First-principles data

DFT-r2SCAN predicts that ThBiGdO2 (I4mm) has a formation energy per atom of -2.9 eV per atom.
DFT-r2SCAN gives Ag4Li2S3 (I-42m) a formation energy per atom of -0.6 eV per atom.
DFT-r2SCAN predicts that TaGaO3 (R-3) has a formation energy per atom of -2.3 eV per atom.
r2SCANh gives Mg2CdZn2S5 (I-4m2) a formation energy per atom of -1.2 eV per atom.
DFT-PBE predicts that WTaZr (Imma) has a formation energy per atom of -0.1 eV per atom.
DFT-PBEsol predicts that AgCuS (Pnma) has a formation energy per atom of -0.1 eV per atom.
DFT-r2SCAN predicts that CrSiP2 (C2) has a formation energy per atom of -0.2 eV per atom.
r2SCAN+rVV10 predicts that DyLiK2Br6 (R3) has a formation energy per atom of -2.0 eV per atom.
r2SCAN+rVV10 gives Cs2GeTeO6 (P-31c) a formation energy per atom of -1.6 eV per atom.
DFT-r2SCAN gives AlLiH4 (Pnc2) a formation energy per atom of -0.2 eV per atom. In experiments on AlLiH4 (P21/c), the formation enthalpy is -120 kJ/mol (298 K, thermochemical tables).
DFT-PBE gives BiPdEr (F-43m) a formation energy per atom of -0.9 eV per atom.
r2SCAN+rVV10 predicts that full-Heusler BiAuSr2 has a formation energy per atom of -1.0 eV per atom.
DFT-r2SCAN predicts that AlRbF4 (P4/mmm) has a formation energy per atom of -3.6 eV per atom.
r2SCAN+rVV10 predicts that Bi2La (Pnma) has a formation energy per atom of -0.9 eV per atom.
DFT-r2SCAN predicts that NiGeTe (Pc) (spin-restricted) has a formation energy per atom of -0.2 eV per atom.
DFT-r2SCAN gives Bi2CaBa3 (P4/mmm) a formation energy per atom of -1.0 eV per atom.